Simulation summary

## CdHgS6Zr2 (space group R32), ε_biax = +0.8% in the (0001) plane
PBEsol results
atomic volume: 22.2 Å^3/atom

## α-quartz silicon(IV) oxide, under uniaxial strain of +1% in the [0001] direction
non-SCC DFTB (tight binding) results
atomic volume: 12.4 Å^3/atom
measured: unstrained SiO2 (P3221): volume 12.55 Å³/atom (diffraction)

## MoTa (space group Cmmm)
EAM (force field) results
atomic volume: 16.6 Å^3/atom

## Cd2SSe (space group R-3m)
r2SCAN+rVV10 results
atomic volume: 21.3 Å^3/atom

## AgIn (space group C2/m), ε_biax = -1.5% in the (001) plane
r2SCAN results
atomic volume: 20.7 Å^3/atom

## In4Sn (space group C2/m)
PBE results
atomic volume: 27.2 Å^3/atom

## PbS2Yb (space group R-3m)
PBEsol results
atomic volume: 23.7 Å^3/atom

## CaMgN2Zn (space group P2/c)
PBE results
atomic volume: 13.0 Å^3/atom

## Cd3ZnS4 (space group P3m1), -2.4% biaxial strain in the (0001) plane
PBE results
atomic volume: 24.1 Å^3/atom

## MgZnO2 (space group P3m1), at 10 GPa
PBE results
atomic volume: 11.5 Å^3/atom

## AlGaIn2O6 (space group R3), ε_biax = +0.5% in the (11-20) plane
MACE-MPA-0 (machine-learned potential) results
atomic volume: 11.2 Å^3/atom

## breithauptite (nickel monoantimonide) (space group P63/mmc)
PET-OMat-S (machine-learned potential) results
atomic volume: 17.5 Å^3/atom
measured: volume 17.28 Å³/atom (diffraction)

## PbHgTe2 (space group R-3m), at 1 GPa
optB88-vdW results
atomic volume: 32.3 Å^3/atom

## AlAsIn2Sb2 (space group P3m1)
PBEsol results
atomic volume: 30.7 Å^3/atom

## CN2Ta3 (space group Pmm2), under uniaxial strain of -1.6% in the [100] direction
PBEsol results
atomic volume: 11.4 Å^3/atom

## TiNbV2N4 (space group P3m1), -1.5% biaxial strain in the (0001) plane
PET-OMat-S (machine-learned potential) results
atomic volume: 11.0 Å^3/atom

## Ta2MoO8 (space group Cmmm)
vdW-DF-cx results
atomic volume: 13.9 Å^3/atom

## AuCu3-type In3Y (space group Pm-3m)
PBE results
atomic volume: 25.3 Å^3/atom
measured: volume 24.33 Å³/atom (diffraction)

## BrFMg (space group P63/mmc)
LAK results
atomic volume: 22.9 Å^3/atom

## AuO2Pb (space group P63/mmc)
PBEsol results
atomic volume: 18.2 Å^3/atom

## In4AlGaAs4Sb2 (space group P3m1)
r2SCAN results
atomic volume: 28.7 Å^3/atom

## Ag5Cu2In3 (space group Pm)
WC results
atomic volume: 18.2 Å^3/atom

## SnSeS (space group P1), +1% biaxial strain in the (001) plane
LDA results
atomic volume: 23.2 Å^3/atom

## Co6TiW (space group P-6m2)
PET-OMat-S (machine-learned potential) results
atomic volume: 11.5 Å^3/atom